rock-salt LaAs (Fm-3m), +4.5% biaxial strain in the (001) plane
functional: DFT (PBE)
remark: doubtful
density of states within about 0.2 eV of the Fermi level: 0.073 states/eV per atom

Sn2CSiO8 (#5)
functional: revPBE+D3(BJ)
computed band gap: 2.55 eV

CdHg2Te3 (#5), uniaxial strain ε = +3% along [100]
functional: DFT (r2SCAN)
remark: without LO-TO splitting
highest zone-center phonon: 179 cm⁻¹

ZnInAlO4 (Imma)
functional: GLLB-SC
computed smallest direct gap: 4.277 eV

Ge5C (#156)
functional: LAK
volume: 20.4 Å³ per atom

ordered ScIn0.5Ga0.5O3 (#8)
functional: SCAN
computed smallest direct gap: 3.360 eV

cubic CsPbBr3 (#221), uniaxial strain ε = -1.5% along [110]
functional: DFT-LDA
remark: doubtful: the result may have an error that comes from the set-up or the analysis
electron effective mass: 0.19 electron masses

rutile-type NiF2
functional: DFT (r2SCAN)
volume: 11.0 Å³ per atom
experiment: volume 11.12 Å³/atom (diffraction)

PtNi3Si4 (#36), uniaxial strain ε = +0.8% along [010]
functional: GFN1-xTB (tight binding)
remark: doubtful: it relaxed to a cell whose proportions differ from the given one's by over 8%
volume: 14.6 Å³ per atom

Cs2S3 (Cmc21)
functional: DFT (PBE)
lowest optical phonon at the zone centre (negative if imaginary): 28.26 cm⁻¹

MgHfTiO5 (#38), -3% (100) biaxial strain
functional: SevenNet-0 (machine-learned potential)
volume: 12.2 Å³ per atom

Y2RhZn (P4/mmm)
functional: DFT (PBE)
volume: 21.5 Å³ per atom

GaSi3 (#225)
functional: WC
computed band gap: 0.00 eV

Y3C2Br (#164), +1.5% (0001) biaxial strain
functional: PET-OMat-S (machine-learned potential)
lowest optical phonon at the zone centre (negative if imaginary): 55.76 cm⁻¹

InGe2SbTe5 (#156)
functional: rVV10
volume: 31.0 Å³ per atom

InGaP2 (P3m1), +1.8% shear strain between [1-100] and [11-20]
functional: DFT (PBEsol)
lowest optical phonon at the zone centre (negative if imaginary): 60.05 cm⁻¹

InGa4P2Sb3 (R3m), +1.5% biaxial strain in the (0001) plane
functional: DFT (PBEsol)
volume: 26.8 Å³ per atom

PbCd3Se4 (R3m)
functional: DFT (r2SCAN)
electron effective mass: 0.24 electron masses

HfSTe, two-dimensional crystal, biaxially strained in plane by -0.5%
functional: WC
density of states within about 0.2 eV of the Fermi level: 0.216 states/eV per atom

SnGe9 (Imm2)
functional: PBE+D3
formation energy: 0.02 eV per atom

LaScAl2O6 (#164)
functional: revTPSS
electron effective mass: 0.39 electron masses

NbTiSiGe (#6), at the lattice parameters of ZrTiSiGe
functional: DFT (PBE)
density of states within about 0.2 eV of the Fermi level: 0.610 states/eV per atom

Mn3Fe3Ga2C2 (#115)
functional: RPBE
remark: doubtful: it includes the strain energy of another functional's geometry
formation energy: -0.10 eV per atom

ordered Mg0.2Zn0.8O (#119), -4.5% (100) biaxial strain
functional: SevenNet-0 (machine-learned potential)
volume: 11.8 Å³ per atom

fluorite CdF2
functional: vdW-DF-C09
volume: 12.8 Å³ per atom
experiment: volume 13.03 Å³/atom (diffraction)

CrTiTaN3 (#164)
functional: DFT (PBEsol)
density of states within about 0.4 eV of the Fermi level: 0.439 states/eV per atom
spin polarisation near the Fermi level: -4.36 %
largest spin moment on one atom: 2.014 μB

GeSi4C5 (R3m)
functional: PET-OMAD-S (machine-learned potential)
formation energy: -0.13 eV per atom

TaVO5 (#107)
functional: DFT (PBEsol)
density: 4.375 g/cm³
mean distance to the nearest neighbour: 1.796 Å
lattice constant a: 5.085 Å
lattice constant c: 9.158 Å
mean distance from the V site to its 5 nearest neighbours: 1.789 Å

ordered Hf0.25Zr0.5Ti0.25O2 (#121), uniaxial strain ε = +3% along [100]
functional: DFT (r2SCAN)
computed band gap: 3.77 eV

HfWVC3 (#164), at 15 GPa
functional: DFT (PBE)
lattice constant a: 3.060 Å
lattice constant c: 15.01 Å
density: 12.26 g/cm³
mean distance to the nearest neighbour: 2.143 Å

Fe7Co4Ni3 (#6), sheared by +1.5% between the [001] and [010] axes
functional: EAM (force field)
energy relative to the unstrained cell: 0.768 meV/atom
shear stress: 1.437 GPa

wurtzite ZnS, +2% (0001) biaxial strain
functional: DFT (PBE)
volume: 20.7 Å³ per atom
experiment: unstrained ZnS (P63mc): volume 19.81 Å³/atom (diffraction)